Simulation summary

crystal  symmetry  system  method  remark  result  measured
Ba2SrCaSe4  P2/m  -  r²SCAN  without LO-TO splitting  top zone-centre optical mode 184 1/cm  -
β-ditantalum nitride  -  -  HSE06  -  lowest ω_opt(Γ) (< 0 if imaginary) 108.7 1/cm  -
Zn2CdBeS4  No. 160  -1.5% isotropic strain within the (0001) plane  PBEsol  without LO-TO splitting  top zone-centre optical mode 601 1/cm  -
CuIn5S4Se4  P-42m  -  EV93  doubtful  average ε_∞ 6.860; zero-frequency electronic refractive index (directional average) 2.619  -
SnLu2Se  No. 166  -  PBEsol  -  volume per atom 24 A^3/atom  -
YLaLi2Te4  No. 10  -  PBEsol  doubtful  static ε_r 21  -
OsSrNa2O6  No. 225  -  PBEsol  without LO-TO splitting  top zone-centre optical mode 867 1/cm  -
ordered Ge0.5Si0.5C  No. 187  +0.5% uniaxial deformation along [1-100]  HSE06+D3(BJ)  -  calculated E_gap 2.3 eV  -
OsRb2O2F4  No. 12  -  PBEsol  -  B_0 25 GPa  -
ordered Rb0.5Cs0.5Au2P  No. 119  -  r²SCAN  -  calculated E_gap 1.4 eV  -
HgZn4SSe4  R3m  -1% biaxial strain in the (10-10) plane  PBEsol  -  lowest ω_opt(Γ) (< 0 if imaginary) 20.37 1/cm  -
ZrSe2 (zirconium diselenide)  No. 166  -  HSE06  -  calculated minimum direct energy gap 1.824 eV  ZrSe2 (P-3m1): smallest direct gap 1.61 eV
Sc2ZnGeO6  No. 164  -  rVV10  -  volume per atom 12 A^3/atom  -
TaCs2OCl5  No. 107  -  r2SCAN+D3(BJ)  -  volume per atom 29 A^3/atom  -
Al2CO (aluminum monoxycarbide)  No. 122  -2% uniaxial deformation along [100]  HSE06  -  calculated minimum direct energy gap 3.177 eV  -
ordered YTa0.5Nb0.5Si  No. 115  -  HSE06  doubtful: it includes the strain energy of another functional's geometry  heat of formation -0.7 eV atom⁻¹  -